Calculated properties

## FeIrPt6 [I4/mmm], (100) surface, 7.7 Å film
HISS results
calculated energy gap: 0.00 eV

## In3GaSe2S2 [Cm, monoclinic]
HSE06+D3 results
remark: doubtful: it relaxed to a cell whose proportions differ from the given one's by over 8%
calculated energy gap: 2.15 eV

## ScSH(11-20) [P-6m2, hexagonal], 5.2 Å thick film
PBEsol results
calculated energy gap: 0.87 eV

## Ru3RhAl4 [I4/mmm, tetragonal]
HSE06 results
calculated energy gap: 0.00 eV

## RhNiCu2 [C2/m], (010) surface, 3.8 Å film
PBEsol results
calculated energy gap: 0.00 eV

## HgZn4STe4 [F222, orthorhombic]
vdW-DF2 results
calculated energy gap: 0.57 eV

## silver gallate (AgGaO2) [Pna2_1, orthorhombic], (100) surface, 13.6 Å thick film
HSE06 results
calculated energy gap: 1.42 eV
experimental value: bulk AgGaO2 (Pna21): band gap 2.2 eV (powder)

## lanthanum monoxide (LaO), slab cut parallel to the (110) plane, thickness ≈ 10 Å
HSE06 results
calculated energy gap: 0.00 eV

## ScBiSe3(010) [P2_1/m, monoclinic], 3.9 Å thick film
HSE06 results
calculated energy gap: 2.55 eV

## TiBi2 [Fddd, orthorhombic]
HSE06 results
calculated energy gap: 0.00 eV

## HfTi2N2 [Immm]
SOGGA results
calculated energy gap: 0.00 eV

## BiIn2SbTe6 [Pm, monoclinic], two-dimensional (2D) nanosheet, 1-layer-thick film
r²SCAN+D3(BJ) results
calculated energy gap: 0.48 eV

## palladium phosphide sulfide (PdPS) [Pbcn, orthorhombic]
HSE06+D3 results
calculated energy gap: 1.99 eV
experimental value: band gap 1.45 eV

## AgInBi(110) [F-43m, cubic], 7.2 Å thick film
PBEsol+D3(BJ) results
calculated energy gap: 0.00 eV

## HfTa2Al2, (100) film, about 11 Å thick (on the ordered crystal's own axes), with In for the outermost Al
PBEsol results
calculated energy gap: 0.00 eV

## Ag4SnSe5(001) [I4/m, tetragonal], 10.9 Å thick film
HSE06 results
calculated energy gap: 0.00 eV